Calculated properties

crystal & space group & case & functional & result & measured \\
\hline
SiGe & Imm2 & -2.25% (100) biaxial strain, out-of-plane dimension fixed & GFN1-xTB (tight binding) & frequency of the lowest Γ-point optical mode (negative values denote imaginary frequencies) 73.01 1/cm & - \\
tetragonal cesium superoxide & - & +2% (001) biaxial strain, out-of-plane dimension fixed & SevenNet-l3i5 (machine-learned potential) & frequency of the lowest Γ-point optical mode (negative values denote imaginary frequencies) 78.29 1/cm & - \\
GaInPSb & Pmm2 & -0.8% isotropic strain within the (001) plane & PBE & frequency of the lowest Γ-point optical mode (negative values denote imaginary frequencies) 53.92 1/cm & - \\
CoRu2Mo & P4/mmm & - & MACE-MPA-0 (machine-learned potential) & frequency of the lowest Γ-point optical mode (negative values denote imaginary frequencies) 113.7 1/cm & - \\
B2 nickel monoaluminide & Pm-3m & +1.6% isotropic strain within the (111) plane & EAM (force field) & frequency of the lowest Γ-point optical mode (negative values denote imaginary frequencies) 302.0 1/cm & - \\
4H-zinc sulfide & - & -0.8% isotropic strain within the (0001) plane & PET-OMat-S+D3(BJ) (machine-learned potential) & frequency of the lowest Γ-point optical mode (negative values denote imaginary frequencies) 56.61 1/cm & - \\
Ga2ScY3N6 & Pmmm & - & PET-MAD-S 1.6 (machine-learned potential) & frequency of the lowest Γ-point optical mode (negative values denote imaginary frequencies) -246.1 1/cm & - \\
orthorhombic magnesium silicon nitride & - & +2.4% [010] uniaxial strain & PBEsol & frequency of the lowest Γ-point optical mode (negative values denote imaginary frequencies) 212.9 1/cm & - \\
HfTiSe4 & P-4m2 & - & PET-OMAD-S (machine-learned potential) & frequency of the lowest Γ-point optical mode (negative values denote imaginary frequencies) -76.70 1/cm & - \\
SiO2 (silica) & Pna21 & +1.6% [001] uniaxial strain & non-SCC DFTB (tight binding) & frequency of the lowest Γ-point optical mode (negative values denote imaginary frequencies) 89.49 1/cm & - \\
tetragonal perovskite lead titanate & - & +1.2% isotropic strain within the (100) plane & PBE & frequency of the lowest Γ-point optical mode (negative values denote imaginary frequencies) 92.31 1/cm; average high-frequency dielectric constant 6.050; directionally averaged long-wavelength refractive index 2.460 & unstrained PbTiO3 (P4mm): electronic permittivity 7 (300 K), refractive index 2.668 (ceramic, at 633 nm, 300 K, ellipsometry) \\
LiInSe2 (lithium indium diselenide) & P3m1 & - & PET-MAD-S 1.6 (machine-learned potential) & frequency of the lowest Γ-point optical mode (negative values denote imaginary frequencies) 44.13 1/cm & - \\